PET-MAD-S 1.6 (machine-learned potential) predicts that 8H-SiC (P63mc) has a volume of 10.3 Å³/atom. Experimentally, it has a volume of 10.34 Å³/atom (8-layer polytype, diffraction). DFT (PBEsol) gives tetragonal GaAl₂PAs₂ (I-4m2, no. 119) (-2% strain applied along the [001] axis) a lowest optical phonon at the zone centre (negative if imaginary) of 79.66 cm⁻¹, a mean lattice thermal conductivity at 300 K of 28.23 W/(m K), a lattice thermal conductivity across the c axis at 300 K of 31.70 W/(m K) and a mean lattice thermal conductivity at 300 K with a single isotope of each element of 28.60 W/(m K). DFT (PBEsol) predicts that tetragonal LaTa₂Ge₂ (I4/mmm, no. 139) (remark: without LO-TO splitting) has a top optical phonon of 238 cm-1. HSE06 hybrid DFT gives Zn5S3Te2 (C2) (+3% uniaxial strain along [010]) a longest distance from Zn to its first shell of neighbours of 2.648 Å and a mean transverse strain of -1.040 %. DFT-LDA predicts that 2H-germanium (shear strain of +4.5% between the [0001] and [11-20] directions) has an energy relative to the unstrained cell of 5.697 meV/atom and a shear stress of 1.833 GPa. DFT (PBEsol) gives Ca3Sc2O6 (I4/mmm) (at 6 GPa) a theoretical smallest direct gap of 3.006 eV. DFT (PBEsol) predicts that rhombohedral InSb (indium monoantimonide) (R-3m, no. 166) has a density of states within about 0.2 eV of the Fermi level of 0.618 states/eV per atom and a mean Fermi velocity of 10.07 10⁵ m/s. PET-OMAD-S+D3(BJ) (machine-learned potential) predicts that chalcopyrite cadmium tin diarsenide (+3% strain applied along the [110] axis) has an energy relative to the unstrained cell of 4.800 meV/atom and a uniaxial stress, positive in tension of 1.864 GPa. DFT-LDA gives cubic NaLi₂P (Fm-3m, no. 225) (remark: doubtful: it includes the strain energy of another functional's geometry) an energy of formation of -0.60 eV/atom. RS-DDH predicts that trigonal RbZnSbI₆ (P312, no. 149) has a theoretical band gap of 3.62 eV. PET-OMat-S (machine-learned potential) gives Ti2V3Fe (R-3m) a bulk modulus of 164 GPa. DFT (PBEsol) gives orthorhombic YScPdCu (Amm2, no. 38) a volume of 19.5 Å³/atom. DFT (PBEsol) predicts that BaSiS3 (C2/m) has an elastic Debye temperature of 237.2 K. rVV10 predicts that tetragonal FeCoS₂ (P-4m2, no. 115) (cell parameters taken from MnCoS₂) has a theoretical band gap of 0.00 eV. optB86b-vdW gives orthorhombic MnCoPtNi (Pmmm, no. 47) ((001)-plane biaxial strain: +0.75%) a density of states within about 0.2 eV of the Fermi level of 1.189 states/eV per atom, a mean Fermi velocity of 2.563 10⁵ m/s, a spin polarisation near the Fermi level of 27.74 %, a largest spin moment on one atom of 2.923 μB, an energy relative to the unstrained cell of 1.252 meV/atom and a mean in-plane stress, positive in tension of 2.311 GPa. GLLB-SC gives tetragonal Zn₃S₂Te (I-4m2, no. 119) (-1.5% strain applied along the [001] axis) a theoretical band gap of 2.18 eV. AM05 predicts that monoclinic NbVRu (Cm, no. 8) (remark: doubtful: it includes the strain energy of another functional's geometry) has an energy of mixing from V2Ru and Nb2Ru in the I4/mmm structure of 43.79 meV/atom. r2SCAN meta-GGA predicts that trigonal Ce₂N₂Te (P-3m1, no. 164) has a mean electron mass of 2.31 m_e. TM predicts that cubic potassium metatantalate (starting from the P4mm structure) has an energy relative to the Pm-3m structure of 0.00 meV/atom. SevenNet-0 (machine-learned potential) gives Hf3Zr2TiAu3Cu3 (Cmm2) a shear modulus (Hill average) of 20.01 GPa, a Young's modulus (Hill average) of 57.03 GPa, a highest zone-centre vibration of the computed cell of 193.9 cm⁻¹, an energy of mixing from HfTiAuCu and HfZrAuCu in the P4mm structure of 6.758 meV/atom, a Poisson's ratio (Hill average) of 0.425 and a longitudinal speed of sound in a polycrystal of 3.581 km/s. HSE06 hybrid DFT gives monoclinic VNi₅ (C2/m, no. 12) (+1.5% strain applied along the [001] axis) a volume of 10.7 Å³/atom. DFT (PBEsol) gives rhombohedral In₄Al₃Sb₃As₄ (R3m, no. 160) (cell parameters taken from In₄Ga₃Sb₃As₄) a mean distance to the nearest neighbour of 2.593 Å and a mean distance from the Al site to its 4 nearest neighbours of 2.579 Å. DFT (PBEsol) gives tetragonal HgP₂ (I4₁22, no. 98) a Young's modulus (Hill average) of 30.46 GPa and a Poisson's ratio (Hill average) of 0.404. HSEsol gives orthorhombic MnCu₅ (Cmmm, no. 65) a net moment of 0.75 μB/atom. PBEsol+D3(BJ) gives tetragonal K₂HgSnSe₄ (I-42m, no. 121) ((001)-plane biaxial strain: -3%) an energy relative to the unstrained cell of 10.04 meV/atom and a mean in-plane stress, positive in tension of -2.091 GPa. r2SCAN meta-GGA gives tetragonal BaMgBiF (P4/nmm, no. 129) ((001)-plane biaxial strain: -1%) a lowest optical phonon at the zone centre (negative if imaginary) of 59.05 cm⁻¹, a mean electronic relative permittivity of 7.106 and a long-wavelength refractive index (mean over directions) of 2.666. r2SCAN meta-GGA predicts that anatase (titanium(IV) oxide) (shear strain of +3% between the [001] and [100] directions) (remark: doubtful: the differences between the cells may be largely numerical noise or rounding) has a lowest optical phonon at the zone centre (negative if imaginary) of 137.8 cm⁻¹. PET-MAD-S 1.6 (machine-learned potential) predicts that cubic Rb₂AgAsF₆ (Fm-3m, no. 225) has a volume of 17.4 Å³/atom. PET-OMAD-S (machine-learned potential) predicts that tetragonal Y₃Rh₂In (P4/mmm, no. 123) has an energy of formation of -0.73 eV/atom. HSE12s gives monoclinic KNaN₂Cl (C2/m, no. 12) a volume of 20.5 Å³/atom. PET-OMat-S (machine-learned potential) gives InSbS4 (I-4) an elastic constant C44 of 8.71 GPa, a Poisson's ratio (Hill average) of 0.264, a longitudinal speed of sound in a polycrystal of 2.362 km/s, a transverse speed of sound in a polycrystal of 1.337 km/s and an elastic Debye temperature of 141.0 K. DFT (PBEsol) predicts that tetragonal TiTa₂Nb₃ (P4/mmm, no. 123) (+3% strain applied along the [110] axis) has a volume of 17.5 Å³/atom.